Computed values

* monoclinic AlGaB2N4 (No. 6), (010) biaxial strain, ε = +3%: PBEsol on HSE06 bands + SOC orientation-averaged electron mobility at 300 K 38.64 cm²/(V s), average electron mobility in the strained plane at 300 K 46.61 cm²/(V s), electron mobility μ⊥ (perpendicular to the strained plane, T = 300 K) 22.70 cm²/(V s), directionally averaged hole mobility at 300 K 103.3 cm²/(V s), average hole drift mobility in the plane of strain at 300 K 33.26 cm²/(V s), component of the hole mobility tensor normal to the strained plane at 300 K 243.4 cm²/(V s)
* orthorhombic PbLi2GeSe2S2 (No. 42): AM05 mean atomic volume 22 Å³/atom
* rhombohedral Au3Mo (No. 166): DFT (PBEsol) Debye temperature derived from elastic moduli 174.3 K
* rhombohedral TiSrO3 (No. 148): rigid-ion Morse (force field) mean atomic volume 14 Å³/atom; vs measured: TiSrO3 (Pm-3m): volume = 11.91 Å³/atom (diffraction)
* orthorhombic AgRhMo (No. 44): hybrid DFT (HSE06) DOS near EF (about ±0.2 eV) 0.508 states/eV per atom, average vF 5.134 10⁵ m/s, Hill-averaged shear modulus GH 94.65 GPa, polycrystalline Young's modulus (Hill) 247.1 GPa, Voigt-Reuss-Hill Poisson ratio ν_VRH 0.305, vL (polycrystal) 5.470 km/s
* tetragonal NiCuYGe2 (No. 119): DFT (PBEsol) lowest ω_opt(Γ) (< 0 if imaginary) 72.83 cm⁻¹, phonon-limited basal-plane resistivity at 300 K 16.23 micro-ohm cm, c-axis electron-phonon resistivity at 300 K 8.588 micro-ohm cm, electron-phonon coupling parameter 0.300, 300 K electron mean free path 9.921 nm
* rhombohedral ZrSc2N2 (No. 166): DFT (PBEsol) Voigt-Reuss-Hill Poisson ratio ν_VRH 0.345
* orthorhombic MoWNbSi6 (No. 42): TM computed band gap 0.0 eV
* trigonal Zn5MgS3Se3 (No. 156), (0001) biaxial strain, ε = +1.2%: OFR2 computed band gap 1.9 eV
* rhombohedral AlBi3Se6 (No. 160): PET-OMAD-S+D3(BJ) (machine-learned potential) Hill-averaged shear modulus GH 20.70 GPa, polycrystalline Young's modulus (Hill) 54.39 GPa, elastic tensor component C11 75.92 GPa, elastic tensor component C12 39.76 GPa, elastic tensor component C13 34.81 GPa, elastic tensor component C33 69.04 GPa
* Rb2AuCl (Cmcm): hybrid DFT (HSE06) cell length a 4.783 Å, unit-cell edge length b 26.32 Å, unit-cell parameter c 4.832 Å, ρ 4.405 g/cm^3, nearest-neighbor distance averaged over all atoms 3.199 Å, shortest Au nearest-neighbour distance 3.009 Å
* trigonal SbB3P2As2 (No. 156): DFT (PBEsol) mean atomic volume 15 Å³/atom
* monoclinic Au2RbCs3P2 (No. 6), (001) in-plane biaxial strain of +3%, no out-of-plane cell relaxation: hybrid DFT (HSE06) computed band gap 1.4 eV
* rhombohedral NbTaAgLiO6 (No. 146): rSCAN heat of formation -2.5 eV per atom
* Zr2Pd4ZnAl (P-3m1): HSEsol computed band gap 0.0 eV
* Sn3Si2Ge (Imm2): MVS (remark: doubtful) electron band mass 0.27 m₀
* cubic SnSe2 (No. 205): DFT (PBEsol) lowest ω_opt(Γ) (< 0 if imaginary) 16.91 cm⁻¹
* monoclinic ordered MoS1.5Se0.5 (No. 6): OFR2 (remark: doubtful: it includes the strain energy of another functional's geometry) heat of formation -0.8 eV per atom
* orthorhombic GaIn2BSb4 (No. 25): DFT-LDA heat of formation 0.2 eV per atom
* monoclinic Ga2S2Se (No. 9), (001) biaxial strain, ε = -1%: DFT-LDA strain energy per atom 1.336 meV per atom, avg. in-plane stress (+ = tension) -0.889 GPa
* monoclinic AgSbS (No. 12), at a pressure of 6 GPa: DFT (r2SCAN) cell length a 7.002 Å, unit-cell edge length b 4.341 Å, unit-cell parameter c 8.482 Å, ρ 6.742 g/cm^3, nearest-neighbor distance averaged over all atoms 2.484 Å, shortest Sb nearest-neighbour distance 2.484 Å
* CaLa2Te3 (P-3m1), +1.8% shear strain between [0001] and [1-100]: hybrid DFT (HSE06) DOS near EF (about ±0.2 eV) 0.332 states/eV per atom, strain energy per atom 1.399 meV per atom, τ_shear 0.752 GPa
* orthorhombic VHf2N3 (No. 71): DFT (PBEsol) DOS near EF (about ±0.2 eV) 0.462 states/eV per atom, spin polarization around the Fermi energy 19.61 %, Hill-averaged shear modulus GH 153.2 GPa, polycrystalline Young's modulus (Hill) 385.4 GPa, maximum local spin moment 1.013 μB, Voigt-Reuss-Hill Poisson ratio ν_VRH 0.258
* trigonal K2CsF3 (No. 164): DFT (r2SCAN) ρ 3.471 g/cm^3, nearest-neighbor distance averaged over all atoms 2.738 Å, cell length a 3.920 Å, unit-cell parameter c 9.638 Å, F-site bond length averaged over the 6 nearest neighbours 2.780 Å